First-principles data

According to PBEsol, monoclinic YScTe4 (C2, No. 5) has an electronic DOS in a window of about ±0.4 eV centered on the Fermi energy of 0.367 states/eV per atom and an energy per atom referenced to the C2/c atomic arrangement of -1.242 meV atom⁻¹.

According to LDA, rhombohedral ordered Sn0.5Ge0.5Se0.5Te0.5 (R3m, No. 160) (+3% strain applied along the [0001] axis) has an energy difference ΔE with respect to the unstrained lattice of 2.821 meV atom⁻¹ and a uniaxial tensile stress (negative in compression) of 1.125 GPa.

At the r2SCAN level, tetragonal ordered Na0.5Li0.5BaNb2O6 (I4/mmm, No. 139) (at a pressure of 6 GPa) shows a calculated E_gap of 0.0 eV.

According to PBEsol, Y2Pt2In (P4/mbm) (+1.5% biaxial strain in the (001) plane) (remark: doubtful) has an electronic DOS in a window of about ±0.2 eV centered on the Fermi energy of 0.488 states/eV per atom and an energy difference ΔE with respect to the unstrained lattice of 4.448 meV atom⁻¹.

According to MACE-MPA-0 (machine-learned potential), hexagonal TiMoCo6 (P-6m2, No. 187) has a cell volume per atom of 12 Å^3/atom.

According to WC, tetragonal cesium lead bromide (I4/mcm, No. 140) has a calculated E_g^dir of 1.720 eV.

According to r2SCAN, rhombohedral Co4CuAl5 (R-3m, No. 166) (+2% (0001) biaxial strain) has an out-of-plane strain normal to (0001) of -0.861 %.

At the PBEsol level, Ba2CaB2Se6 (C2/m) shows a formation energy per atom of -1.1 eV atom⁻¹.

According to HSE06+BSE, anatase TiO2 (I41/amd) has a median optical transition energy of 5.883 eV.

At the LDA level, tetragonal CSi7 (P-4m2, No. 115) shows an electronic DOS in a window of about ±0.2 eV centered on the Fermi energy of 0.047 states/eV per atom.

According to LDA, trigonal ordered ZrSe1.6Te0.4 (P3m1, No. 156) (-3% (0001) biaxial strain) has an electronic DOS in a window of about ±0.4 eV centered on the Fermi energy of 0.246 states/eV per atom.

According to HSE06, CsTlIn2Cl4 (P2/m) (on the lattice of RbTlIn2Cl4) has a calculated E_gap of 2.8 eV.

At the r2SCAN level, cubic Sr2ZrTaO6 (Fm-3m, No. 225) shows a formation energy per atom of -3.3 eV atom⁻¹.

According to HSE06, monoclinic RbIBr (Cm, No. 8) (remark: doubtful) has a reciprocal of the direction-averaged inverse hole effective mass of 0.300 m0.

At the OFR2 level, trigonal PtAu2InBi (P3m1, No. 156) shows an electronic DOS in a window of about ±0.2 eV centered on the Fermi energy of 0.412 states/eV per atom.

At the r2SCAN level, Ti6SnBi2 (P-62m) shows a density of 7.667 g/cm^3, a nearest-neighbor distance averaged over all atoms of 2.762 Å, a lattice parameter a of 7.279 Å, a length of lattice vector c of 3.889 Å and an average distance from the Ti site to the atoms in its nearest-neighbour shell of 2.989 Å.

At the GAM level, cubic NiRhAl2 (Fm-3m, No. 225) shows a min. optical phonon freq. at Γ (imag. as negative) of 181.7 cm⁻¹.

At the OFR2 level, Mo3Cr2 (P4/mmm) (-1.2% uniaxial strain along [001]) shows a cell volume per atom of 14 Å^3/atom.

According to r2SCAN, trigonal ScGaAl2O6 (P-3m1, No. 164) (with the lattice vectors of ScInAl2O6) has an electron band mass of 0.44 m0.

According to SCAN, WGe2 (P6222) has a cell volume per atom of 15 Å^3/atom.

According to PBEsol, Ti3Pd13 (P-6m2) has an electronic DOS in a window of about ±0.4 eV centered on the Fermi energy of 0.781 states/eV per atom.

According to r2SCAN, monoclinic BaIn2O4 (P21/m, No. 11) (-1.6% (100) biaxial strain) has a reciprocal of the direction-averaged inverse hole effective mass of 1.309 m0, an energy difference ΔE with respect to the unstrained lattice of 5.910 meV atom⁻¹ and a mean in-plane stress σ_∥ (positive = tensile) of -3.581 GPa.

When AgSbTe2 (P4/mmm) is measured, the volume is 27.91 Å³/atom (293 K, diffraction). At the PBEsol level, AgSbTe2 (Cmmm) shows a cell volume per atom of 27 Å^3/atom.

In experiments on Ba2LuRuO6 (Fm-3m), the ordered moment is 2.43 μB (for Ru, with the magnetic form factor of Zr⁺, at 5 K, by neutron diffraction, on a powder). According to r2SCAN, tetragonal Ba2LuRuO6 (P4/mmm, No. 123) has an electronic DOS in a window of about ±0.2 eV centered on the Fermi energy of 0.220 states/eV per atom and a largest local magnetic moment (spin contribution) of 1.937 μ_B.